Calculated properties

Formula, Symmetry, System, Functional, Remark, Theoretical band gap [eV], measured
CsHgF4, C2/c, -, hybrid DFT (HSE06), -, 1.93, -
Al4Si3O12, I-42d, -, hybrid DFT (HSE06), -, 7.50, -
Mg2ZnSbAs, P3m1, -, hybrid DFT (HSE06), -, 0.38, -
SmInS3, Pmc21, -, HSE06+D3, 4f levels left out, 2.20, -
TmMgAgSb2, P3m1, -, hybrid DFT (HSE06), 4f levels left out, 0.55, -
HfZrRh2Sb2, P-4m2, -, DFT (r2SCAN), -, 1.26, -
Sc2PdB3C3Bi, P3, -, hybrid DFT (HSE06), without spin-orbit coupling, 0.15, -
Bi4CuRh4SnIr3Te3Se8, R3, -, hybrid DFT (HSE06), -, 0.57, -
chalcopyrite BeSiN2, -, -, TASK, -, 4.85, -
cubic Th3P4-type Ti3N4, -, -, GW (G₀W₀@r²SCAN), -, 0.95, Ti3N4 (phase not stated): optical gap = 0.93 eV
SrGeO3, Pm-3m, start: r²SCAN, GW (G₀W₀@r²SCAN), -, 2.57, band gap = 2.7 eV (cubic perovskite)
Li3Be3As2P, Cmme, -, DFT (r2SCAN), -, 1.39, -
half-Heusler ZrPdGe, -, -, DFT (r2SCAN), -, 0.74, -
Y5Th3B20, P1, -, DFT (r2SCAN), -, 0.00, -
MgGa2SnAs4, I-4, -, hybrid DFT (HSE06), -, 0.98, -
La3ThO5N, P-3m1, -, hybrid DFT (HSE06), -, 3.87, -
RbRhTe2, P-3m1, -, r²SCAN+rVV10, -, 0.69, -
Zn3Mn5O8, P-4, -, r²SCAN+U, -, 0.99, -
Cd3InGa2As3S3, Pmm2, -, DFT (r2SCAN), -, 0.51, -
PbDyBi3Si3O13, P3, -, hybrid DFT (HSE06), 4f levels left out, 5.00, -
diaspore (AlO(OH)), Pnma, -, DFT (r2SCAN), -, 6.58, -
TlSn2TeSe2, Imm2, -, DFT (r2SCAN), -, 0.00, -
Gd3AsO3, C2/m, -, DFT (r2SCAN), -, 1.29, -
RuRh3Be16Al4, R3m, -, DFT (r2SCAN), -, 0.00, -
Ca3Ta2N4, P-3m1, -, DFT (PBEsol), -, 0.00, -
PtGeTe, P213, -, hybrid DFT (HSE06), -, 0.53, -
K2HgCdSb2, P-6m2, -, r²SCAN+rVV10, without spin-orbit coupling, 0.00, -
Li2In2AlGe2As, Imm2, -, r²SCANh, -, 0.89, -
Be2Si9S20, I-42m, -, hybrid DFT (HSE06), -, 3.23, -
Y2RhIrTe2, I-42d, -, hybrid DFT (HSE06), -, 0.49, -
LaNb2O6, Pmma, -, DFT (r2SCAN), -, 0.00, -
RaIn4Te7, Pc, -, hybrid DFT (HSE06), -, 1.79, -